Computed values

Within DFT-PBE, Hf₃CN₂ (110) (I4/mmm) (film 9.2 angstroms in thickness) is found to have a surface energy σ of 1.49 J m⁻².
GaSc₃SeTe₅ (Pm) was studied in DFT-PBE, where its crystallographic density Dx equals 5.016 g/cm^3, its ⟨dNN⟩ equals 2.755 Å, its a equals 7.178 Å, its b lattice parameter equals 4.042 Å, its lattice parameter c equals 10.75 Å and its interaxial angle β in the conventional cell equals 102.0 degrees.
A neutral O interstitial (Oᵢ) in PdNb₂O₃S₃ (Cm) (27-atom host supercell, chemical potentials taken from the elemental phases) was studied in r²SCAN+D3(BJ), where its formation energy equals -0.77 eV.
Within BLYP, the (010) surface of zirconium tungsten ruthenium silicide Zr₃WRu₂Si₃ (Amm2) (film 11.9 angstroms in thickness) is found to have a work function of 3.22 eV.
Within HSE06@PBE, a 2D form of CdTeMoO₆ (P4̄2₁m) (2 ML) is found to have a calculated VBM–CBM gap of 4.53 eV. In experiments on bulk CdTeMoO6 (tetragonal, P-421m), the band gap is 3.59 eV.
Within DFT-PBE, Zn substituting for Cu (site 1 of 2) in Cu2InAlS4 (I-4) (1 in 8) is found to have a substitution energy of 0.42 eV.
Within DFT-PBE, a neutral Cu-on-Si antisite (CuSi) (10-fold site) in cobalt copper silicide CoCuSi₄ (R3̄m) (24-atom simulation cell) is found to have a density of states within about 0.4 eV of the Fermi energy of 0.338 states/eV per atom.
rock salt SnSe was studied in HSE03 (remark: doubtful: the gap is so narrow that the bands may be crossed or inverted), where its calculated VBM–CBM gap equals 0.03 eV. In experiments on SnSe (orthorhombic Pnma layered), the band gap is 0.83 eV (295 K, near-infrared absorption spectroscopy).
Within DFT-PBE, the (101̄0) surface of hafnium tungsten nitride HfW₅N₆ (P3̄1m) (film 13.0 angstroms in thickness) is found to have a ⟨dNN⟩ of 2.142 Å, a distance between the top and bottom atomic planes of the slab of 11.38 Å and a shortest interatomic distance of 2.041 Å.
A 2D form of α-TeI (1-layer-thick film) was studied in PBE0@PBE, where its valence band maximum below the vacuum level equals 6.25 eV.
Within DFT (LDA), a neutral Nb monovacancy (VNb) (site 1 of 2) in niobium tungsten silicide Nb₃WSi₈ (Immm) (36-atom host supercell, chemical potentials taken from the elemental phases) (remark: doubtful: it includes the strain energy of another functional's geometry) is found to have a formation energy of 4.81 eV.
intermetallic Sc₃Cd (P6₃/mmc) was studied in DFT-PBE, where its volume per atom equals 23.1 Å³ per atom.